{"formula": "GaTeI", "sg": "Pnma, no. 62", "xc": "HSE06 hybrid DFT", "computed Eg^dir [eV]": 2.41}
{"formula": "CuK2SbSe4", "sg": "I-4, no. 82", "xc": "HSE06 hybrid DFT", "computed Eg^dir [eV]": 1.57, "computed band gap with SOC [eV]": 1.55, "calculated density [g cm⁻³]": 3.93, "formation energy with respect to competing phases [meV/atom]": 10}
{"formula": "SnCu2K2O4", "sg": "C2/c, no. 15", "xc": "r2SCAN meta-GGA", "computed Eg^dir [eV]": 1.92}
{"formula": "ZrSrN2", "sg": "R-3m, no. 166", "xc": "r2SCANh", "computed Eg^dir [eV]": 1.72, "computed band gap with SOC [eV]": 1.16, "calculated density [g cm⁻³]": 5.92, "formation energy with respect to competing phases [meV/atom]": -88}
{"formula": "AlMgCuS3", "sg": "C222_1, no. 20", "xc": "HSE06 hybrid DFT", "computed Eg^dir [eV]": 2.69, "calculated density [g cm⁻³]": 2.92, "formation energy with respect to competing phases [meV/atom]": 56}
{"formula": "RbIn3Mo12Te5S7", "sg": "Pm", "xc": "HSE06 hybrid DFT", "computed Eg^dir [eV]": 0.07}
{"formula": "ScCuS2", "sg": "C2/m, no. 12", "xc": "r2SCAN meta-GGA", "computed Eg^dir [eV]": 1.20, "experiment": "ScCuS2 (P3m1): smallest direct gap = 2.3 eV (optical absorption)"}
{"formula": "Zn8P2SeS3Br2", "sg": "P1", "xc": "HSE06 hybrid DFT", "computed Eg^dir [eV]": 2.74, "computed band gap with SOC [eV]": 2.71, "calculated density [g cm⁻³]": 4.29, "formation energy with respect to competing phases [meV/atom]": 14}
{"formula": "ReW2La2SrN9", "sg": "P-1, no. 2", "xc": "r2SCAN meta-GGA", "computed Eg^dir [eV]": 1.78}
{"formula": "TiSi2O6", "sg": "Ibam", "xc": "HSE06 hybrid DFT", "computed Eg^dir [eV]": 5.98, "calculated density [g cm⁻³]": 2.51, "formation energy with respect to competing phases [meV/atom]": 35}
{"formula": "LiRbO2", "sg": "C2/m, no. 12", "xc": "r2SCANh", "computed Eg^dir [eV]": 4.17, "computed band gap with SOC [eV]": 4.17, "calculated density [g cm⁻³]": 3.68}
{"formula": "SnGe9", "sg": "P-1, no. 2", "xc": "HSE06 hybrid DFT", "computed Eg^dir [eV]": 0.59, "computed band gap with SOC [eV]": 0.48, "experiment": "Ge0.9Sn0.1 (alloy, Fd-3m): smallest direct gap = 0.53 eV (film, 59 nm, 82 K, photovoltage spectroscopy)"}